## rubidium lithium cadmium sulfide (RbLiCdS2) in P3m1
HSE06 results
calculated band gap Eg: 2.46 eV

## CdSiF6 in R-3
HSE06 results
calculated band gap Eg: 7.48 eV

## ReSeTe in Pm
LDA results
remark: doubtful: it includes the strain energy of another functional's geometry
formation energy: -0.06 eV/atom

## fct FePt
optB88-vdW results
volume: 14.0 Å3/atom
observed: volume 13.70 Å³/atom (diffraction)

## chalcopyrite CdGeP2 in I-42d, uniaxial strain ∥ [001]: -1.5%
HSE06 results
cell length a: 5.793 angstrom
length of lattice vector c: 10.68 angstrom
calculated density: 4.580 g/cm^3
mean nearest-neighbor separation: 2.391 angstrom
minimum first-shell coordination distance d_min of Cd: 2.567 angstrom
maximum first-shell bond length around cadmium: 2.567 angstrom
observed: unstrained CdGeP2 (I-42d): a = 5.74 Å; unstrained CdGeP2 (chalcopyrite, I-42d): density 4.48 g/cm³

## HGaO2 in Cmc2_1
rVV10 results
highest Γ-point phonon frequency of the simulation cell: 3075 1/cm

## spinel TiS2, +6.75% shear deformation between [110] and [001]
GFN1-xTB (tight binding) results
wavenumber of the lowest-lying optical phonon at the Brillouin zone centre (negative if imaginary): -39.06 1/cm

## Fe-Ni compound Fe5Ni in P4/mmm
LDA results
remark: not the ground state
DOS near EF (about ±0.2 eV): 0.931 states/eV per atom
electron spin polarization in an energy window around EF: -21.94 %
maximum site-projected spin moment: 2.461 Bohr magnetons